Computed values

r2SCAN+rVV10 predicts that orthorhombic Bi₂ZnB₂O₇ (Pba2) has an isotropic shear modulus of 49.4 GPa, an isotropic Young's modulus of 129 GPa, an isotropic Poisson's ratio of 0.305, an elastic constant C11 of 181 GPa, an elastic constant C12 of 73.9 GPa and an elastic constant C13 of 79.2 GPa.
AM05 predicts that trigonal EuZn₂P₂ (P3̄m1) has a spin moment of Eu of 6.67 μB.
revPBE+D3 gives normal spinel ZnFe₂O₄ (remark: without LO-TO splitting) a highest zone-center phonon frequency of 608 cm-1. Measurements on ZnFe2O4 (Fd-3m) find a highest zone-centre phonon of 647 cm⁻¹ (spinel, 300 K, Raman spectroscopy).
DFT (PBE) gives corundum-type Mg₄Ta₂O₉ (remark: of the electrons alone, at long wavelengths) a refractive index of 1.95 and a birefringence of 0.0195.
PBE0 predicts that tetragonal U₃Si has a net magnetic moment of 0.01 μB/atom.
SCAN predicts that CdCl2-type MnCl₂ has a lattice constant a of 3.674 Å and a lattice constant c of 17.917 Å. Experimentally, it has a = 3.711 Å (hexagonal).
r2SCAN+D3 gives orthorhombic BiPS₄ (Ibca) a calculated least direct gap of 1.81 eV.
rev-vdW-DF2, Reuss's bound, as under hydrostatic pressure gives Cd2SiO4 (Fddd) a bulk modulus of 113 GPa. In experiments on Cd2SiO4 (Fddd), the bulk modulus is 119.5 GPa (thenardite structure, high-pressure structure refinement).
DFT (PBEsol) predicts that sylvanite (AgAuTe₄) has a volume of 26.8 Å³/atom. Measurements on it find a volume of 27.81 Å³/atom (diffraction).
RPBE gives CsCl-type HfRh a spin moment of Rh of 0.00 μB.
r2SCAN meta-GGA gives monoclinic K₃SmAs₂S₈ (C2/c) a volume of 28.2 Å³/atom. Measurements on it find a volume of 27.49 Å³/atom (220 K, diffraction).
HSE06+D3 predicts that CaWO4 (I41/a) has a calculated band gap of 5.80 eV.